Y5Si4 (Pnma) by DFT-LDA => K_0 85 GPa
LaAgOTe (P4/nmm) by r2SCAN+rVV10 => K_0 71 GPa
Cs3Ti8O8N4 (P-3m1) by r2SCAN meta-GGA => K_0 130 GPa
ThNiCu (Pnma) by GGA-PBEsol => K_0 117 GPa
β-NaGaO2 by r2SCAN+rVV10 => K_0 83 GPa
Rb3AsSe4 (Pnma) by r2SCAN meta-GGA => K_0 14 GPa
Ag2HgSiTe3Se (Cm) by r2SCAN+rVV10 => K_0 38 GPa
Cs5Cd4As2Te2I3 (P4/mmm) by r2SCAN meta-GGA => K_0 18 GPa
PtCu2Au5 (P4/mmm) by r2SCAN meta-GGA => K_0 170 GPa
Ba4Sr4Bi3SbTe2 (C2) by r2SCAN+rVV10 => K_0 31 GPa
Cr3Te4 (I-43m) by r2SCAN meta-GGA => K_0 46 GPa [experiment: Cr3Te4 (C2/m): bulk modulus 43 GPa (powder, synchrotron XRD in diamond anvil cell to 30 GPa)]
CsBe5Hf6AsTe6 (P-62m) by r2SCAN+rVV10 => K_0 33 GPa
Ru4ZnSi3 (Im-3m) by r2SCAN meta-GGA => K_0 267 GPa
Zn5Re2N8 (P-42m) by r2SCAN meta-GGA => K_0 127 GPa
Pt6B (C2/c) by r2SCAN meta-GGA => K_0 248 GPa
BaAu2Sn (P63/mmc) by r2SCAN meta-GGA => K_0 51 GPa